{"formula": "spodumene (LiAlSi2O6)", "xc": "r²SCAN0", "elastic stiffness coefficient c33 [GPa]": 300, "elastic stiffness coefficient c44 [GPa]": 109, "elastic stiffness coefficient c66 [GPa]": 88.6}
{"formula": "jadarite (NaLiHSiB3O8)", "xc": "vdW-DF3-opt2", "elastic stiffness coefficient c33 [GPa]": 129, "elastic stiffness coefficient c44 [GPa]": 35.1, "elastic stiffness coefficient c66 [GPa]": 30.4}
{"formula": "sodalite-type Ca4Al6WO16", "sg": "I-43m, No. 217", "xc": "PBE+U", "elastic stiffness coefficient c33 [GPa]": 106, "elastic stiffness coefficient c44 [GPa]": 51.8, "elastic stiffness coefficient c66 [GPa]": 51.8}
{"formula": "beryl (Be3Al2Si6O18)", "xc": "HSE06+D3", "elastic stiffness coefficient c33 [GPa]": 293, "elastic stiffness coefficient c44 [GPa]": 65.3, "elastic stiffness coefficient c66 [GPa]": 90.4, "measured": "C33 = 283.4 GPa (hexagonal, single crystal, 298 K), C44 = 66.1 GPa (hexagonal, single crystal, 298 K), C66 = 97.25 GPa (beryl)"}
{"formula": "rhombohedral Bi", "sg": "R-3m, No. 166", "xc": "HSE06+D3", "elastic stiffness coefficient c33 [GPa]": 53.7, "elastic stiffness coefficient c44 [GPa]": 30.6, "elastic stiffness coefficient c66 [GPa]": 35.5, "measured": "C33 = 38.11 GPa (single crystal, ultrasonic pulse echo), C44 = 11.23 GPa (single crystal, 295 K), C66 = 17.65 GPa (trigonal, single crystal)"}
{"formula": "rock-salt CsH", "sg": "Fm-3m, No. 225", "xc": "RPBE", "elastic stiffness coefficient c33 [GPa]": 14.9, "elastic stiffness coefficient c44 [GPa]": 5.9, "elastic stiffness coefficient c66 [GPa]": 5.9}
{"formula": "cubic ZrW2O8", "sg": "P213, No. 198", "xc": "PBE+U", "elastic stiffness coefficient c33 [GPa]": 143, "elastic stiffness coefficient c44 [GPa]": 26.8, "elastic stiffness coefficient c66 [GPa]": 26.8, "measured": "C44 = 27.4 GPa (alpha, cubic, 300 K, resonant ultrasound)"}
{"formula": "C15 NbCr2", "sg": "Fd-3m, No. 227", "xc": "DFT (PBEsol)", "elastic stiffness coefficient c33 [GPa]": 325, "elastic stiffness coefficient c44 [GPa]": 70.6, "elastic stiffness coefficient c66 [GPa]": 70.6}
{"formula": "zinc-blende ZnSe", "xc": "B3LYP", "elastic stiffness coefficient c33 [GPa]": 81.1, "elastic stiffness coefficient c44 [GPa]": 39.4, "elastic stiffness coefficient c66 [GPa]": 39.4, "measured": "C44 = 40 GPa"}
{"formula": "fcc Ca", "xc": "LAK", "elastic stiffness coefficient c33 [GPa]": 23.9, "elastic stiffness coefficient c44 [GPa]": 19.1, "elastic stiffness coefficient c66 [GPa]": 19.1, "measured": "C44 = 14 GPa (single crystal)"}
{"formula": "orthorhombic CaSnO3", "xc": "PBE+D3", "elastic stiffness coefficient c33 [GPa]": 239, "elastic stiffness coefficient c44 [GPa]": 71.4, "elastic stiffness coefficient c66 [GPa]": 89.5}
{"formula": "B2 YMg", "sg": "Pm-3m, No. 221", "xc": "r²SCAN+rVV10", "elastic stiffness coefficient c33 [GPa]": 59.9, "elastic stiffness coefficient c44 [GPa]": 44.5, "elastic stiffness coefficient c66 [GPa]": 44.5, "measured": "C44 = 39 GPa"}
{"formula": "ReB4", "sg": "P63/mmc, No. 194", "xc": "revPBE", "elastic stiffness coefficient c33 [GPa]": 985, "elastic stiffness coefficient c44 [GPa]": 170, "elastic stiffness coefficient c66 [GPa]": 217}
{"formula": "almandine (Fe3Al2Si3O12)", "xc": "PBE0", "elastic stiffness coefficient c33 [GPa]": 304, "elastic stiffness coefficient c44 [GPa]": 86.4, "elastic stiffness coefficient c66 [GPa]": 86.4, "measured": "C44 = 94.4 GPa (almandine garnet, single crystal, 293 K, natural garnet)"}
{"formula": "B2 CoAl", "sg": "Pm-3m", "xc": "r²SCANh", "elastic stiffness coefficient c33 [GPa]": 292, "elastic stiffness coefficient c44 [GPa]": 157, "elastic stiffness coefficient c66 [GPa]": 157}
{"formula": "Ti2AlC MAX phase", "xc": "revPBE+D3", "elastic stiffness coefficient c33 [GPa]": 310, "elastic stiffness coefficient c44 [GPa]": 131, "elastic stiffness coefficient c66 [GPa]": 133}